Simulation summary

Calculations on C$_3$NZr$_4$ (Pm-3m) with SevenNet-0 (machine-learned potential) yield an average volume per atom of 13 Å3/atom.
Calculations on a free-standing 2D crystal of SSeV (P3m1) (thickness of 3 layers) with DFT (LDA) (remark: doubtful) yield a work function Φ of 5.1 eV.
Calculations on a neutral Se-on-Bi antisite (next to 3 Bi and 3 Se) in laitakarite (Bi4Se3) (R-3m) (28-atom cell) with PBE+D3 yield a calculated gap between the highest occupied and lowest unoccupied levels of 0.000 eV.
With DFT (LDA), we obtain for SSe$_2$Zn$_3$ (11-20) (P3m1) (6.0 Å slab) an electron affinity χ of 3.9 eV.
Calculations on AlB3P4 (P-43m) with PET-OMat-S (machine-learned potential) yield an average volume per atom of 14 Å3/atom.
With LAK, we obtain for O$_4$SiTi (110) (Imm2) (9.7 Å slab) (remark: doubtful: it includes the strain energy of another functional's geometry) a specific surface energy of 1.4 J/m2.
With DFT-PBEsol, we obtain for a neutral tin vacancy defect in PbSnTa$_6$ (Pm-3) (32-atom supercell, elemental reference states) a formation energy E$_f$ of 4.7 eV.
Calculations on a free-standing 2D crystal of MoSTe$_3$W (Cm) (thickness of 2 layers) with HSE06@PBE (remark: doubtful) yield an electron affinity χ of 4.0 eV.
In experiments on bulk InSe (P63/mmc), the band gap is 1.34 eV (single crystal, 17 K, optical absorption edge). Calculations on a sheet of beta-InSe (P63/mmc) (2 layers) with PBE+D3(BJ) yield a calculated bandgap of 1.1 eV.
Measurements on SSeW (P3m1) find an optical gap of 1.9 eV (film, 1 layer, 0 K, photoluminescence). Calculations on a neutral selenium vacancy defect (site 4 of 4) in SSeW (Pm) (supercell size: 24 atoms) with r2SCAN+D3(BJ) yield a calculated largest spacing between adjacent energy levels near the Fermi level of 0.631 eV and a calculated gap between the highest occupied and lowest unoccupied levels of 0.631 eV.
With WC, we obtain for CSi$_3$ (11-20) (R3m) (8.3 Å slab) a DOS near E$_F$ (about ±0.2 eV) of 0.289 states/eV per atom.
With MACE-MPA-0 (machine-learned potential), we obtain for CN$_3$Sc$_4$ (Pm-3m) a transverse sound velocity v$_t$ of the polycrystalline aggregate of 5.685 km s⁻¹ and a Debye temperature derived from elastic moduli of 815.9 K.